Calculated properties

C12H8AgN5O3 (space group C2), at 6 GPa by r2SCAN+D3(BJ) -> cell volume per atom 8.7 Å3/atom; vs observed: C12H8AgN5O3 (C2) at ambient pressure: volume 11.46 Å³/atom (293 K, diffraction)
wurtzite ZnSe (space group P6$_3$mc, no. 186), -3% [11-20] uniaxial strain by PET-MAD-S 1.6 (machine-learned potential) -> cell volume per atom 22.5 Å3/atom; vs observed: unstrained ZnSe (P63mc): volume 22.39 Å³/atom (diffraction)
Cu2RhCo4Ni (space group P4/mmm) by MACE-MPA-0 (machine-learned potential) -> cell volume per atom 11.6 Å3/atom
Al$_8$P$_5$As$_3$ (space group Pm, no. 6) by HSE06 hybrid DFT -> cell volume per atom 21.4 Å3/atom
1T-SiTe$_2$, +2.4% [1-100] uniaxial strain by DFT-LDA -> cell volume per atom 26.2 Å3/atom
AlIn$_3$Br$_{12}$ (space group C2, no. 5) by rev-vdW-DF2 -> cell volume per atom 30.4 Å3/atom
CrCu$_2$ZnN (space group P4/mmm, no. 123), -3% (001) biaxial strain by DFT-LDA -> cell volume per atom 10.4 Å3/atom
Ca$_2$LaPt$_2$PdGe$_3$ (space group Amm2, no. 38) by optPBE-vdW -> cell volume per atom 20.9 Å3/atom
CaYB$_2$S$_6$ (space group R-3, no. 148), under 1.5 GPa pressure by r2SCAN meta-GGA -> cell volume per atom 22.1 Å3/atom
tetragonal CHN (space group I4mm, no. 107) by r2SCAN+D3(BJ) -> cell volume per atom 12.5 Å3/atom
MgTe (space group F-43m) by GGA-PBEsol -> cell volume per atom 33.4 Å3/atom; vs observed: MgTe (P63mc): volume 33.00 Å³/atom (diffraction)
MgZnO$_2$ (space group Pmmn, no. 59) by BEEF-vdW -> cell volume per atom 10.0 Å3/atom